Crystal; Space group; System; Method; Result; experimental value
RuSSe; P2_13; -; PBE; net spin moment 0.00 Bohr magnetons per atom; -
CuPd3Sn8; Pm-3m; -; r2SCAN; "shear modulus 20 GPa; Young's modulus E 55 GPa"; -
CaCuLa; P2_1/m; -; r2SCAN; "largest site-resolved magnetic moment 0.13 μB; magnetization 0.07 T; abs((N_↑ − N_↓)/(N_↑ + N_↓)) at E_F 12 %; energy advantage of parallel spin alignment over the best alternative arrangement 35 meV per magnetic atom"; -
Zr2Mn4BeN2; Ama2; -; r2SCAN+rVV10; theoretical bandgap energy 0.00 eV; -
NaLi2AlF6; Pna21; -; PBE0; "theoretical minimum direct energy gap 10.49 eV; mass per unit volume 2.77 g/cm^3; ΔE vs. competing phases 32 meV/atom"; -
Ca2S4SnSr; Cm; -; r2SCAN; "mass per unit volume 3.46 g/cm^3; ΔE vs. competing phases 30 meV/atom; crystal binding energy relative to isolated atoms 4.57 eV atom⁻¹"; -
AsCsZn; P6_3/mmc; -; DD-r2SCANH with spin-orbit coupling; smallest vertical gap relative to the band gap E_g, both from DD-r2SCANH 0.08 eV; -
BiKO6Pt2; C2/m; -; r2SCAN; net spin moment 0.00 Bohr magnetons per atom; -
AgAsBr6Fr2; P4mm; -; r2SCAN+rVV10; net spin moment 0.00 Bohr magnetons per atom; -
Ca3CoO6Zn; R-3c; -; r2SCAN+U; "largest site-resolved magnetic moment 0.96 μB; magnetization 0.00 T; energy advantage of parallel spin alignment over the best alternative arrangement -1 meV per magnetic atom"; -
Bi4Te2S; R-3m; -; r2SCAN+D4; cell volume per atom 33.0 Å³ per atom; -
L10 CuNi; -; -; PBEsol; theoretical bandgap energy 0.00 eV; -
BrCLa; C2/m; -; r2SCAN+rVV10; cell volume per atom 25.2 Å³ per atom; -
F6GaLiZn; P-31c; -; r2SCAN+U; mass per unit volume 4.53 g/cm^3; -
K2FeIO6; Fm-3m; -; r2SCAN+U; "mass per unit volume 4.91 g/cm^3; ΔE vs. competing phases 48 meV/atom"; -
NSiU3; Pm-3m; -; r2SCAN; net spin moment 0.00 Bohr magnetons per atom; -
LiErTe2; R-3m; -; r2SCAN+rVV10; formation energy per atom -1.51 eV atom⁻¹; -
Fe3O6Ti; R3; -; r2SCAN; "mass per unit volume 5.10 g/cm^3; crystal binding energy relative to isolated atoms 5.69 eV atom⁻¹"; -
Na2CuAs; Cmcm; (100) surface; r2SCAN; surface energy σ 0.42 J/m^2; -
Ni16Si7Zr6; Fm-3m; -; r2SCAN; formation energy per atom -0.79 eV atom⁻¹; -
FeO7Ti2V; Cc; -; r2SCAN+U; theoretical minimum direct energy gap 1.24 eV; -
AgGaP2S6; P-31c; -; r2SCAN+rVV10; "mass per unit volume 3.50 g/cm^3; ΔE vs. competing phases 10 meV/atom; crystal binding energy relative to isolated atoms 3.57 eV atom⁻¹"; -
NdNiO3; Pnma; -; r2SCAN+U; formation energy per atom -2.44 eV atom⁻¹; -
Fe2Ga9; I4/mmm; -; r2SCAN; "mass per unit volume 6.65 g/cm^3; ΔE vs. competing phases 102 meV/atom; crystal binding energy relative to isolated atoms 3.14 eV atom⁻¹; total density of states (TDOS) at E_F 0.33 per eV per atom"; -
AlF4H3O; P2_1; -; r2SCAN+rVV10; formation energy per atom -2.48 eV atom⁻¹; -
Li3O8Rh3; R-3m; -; r2SCAN; "mass per unit volume 5.10 g/cm^3; ΔE vs. competing phases 43 meV/atom; crystal binding energy relative to isolated atoms 4.41 eV atom⁻¹; total density of states (TDOS) at E_F 0.38 per eV per atom"; -
Ag2ZnGeS4; I-42m; -; r2SCAN; "mass per unit volume 4.67 g/cm^3; ΔE vs. competing phases 30 meV/atom; crystal binding energy relative to isolated atoms 3.32 eV atom⁻¹"; Ag2ZnGeS4 (tetragonal): density 4.6799 g/cm³ (calculated from X-ray cell)
Mg2Pt; Fddd; -; PBE; formation energy per atom -0.69 eV atom⁻¹; Mg2Pt (I4/mcm): formation enthalpy -196 kJ/mol (at 298 K, by solution calorimetry)
Cu4GdY; Imm2; -; r2SCAN; "shear modulus 20 GPa; Young's modulus E 55 GPa"; -
F6NiPb; R-3; -; r2SCAN; "mass per unit volume 5.90 g/cm^3; ΔE vs. competing phases -38 meV/atom; crystal binding energy relative to isolated atoms 3.76 eV atom⁻¹"; -
Mg2Ni6Y11; Cm; -; r2SCAN; theoretical bandgap energy 0.00 eV; -
scandium sesquisulfide; Immm; -; diffusion Monte Carlo on cohesion (with LDA's fixed nodes); DMC atomization energy per atom 5.51 eV atom⁻¹; Sc2S3 (Fddd): cohesive energy 5.71 eV per atom (heats of formation)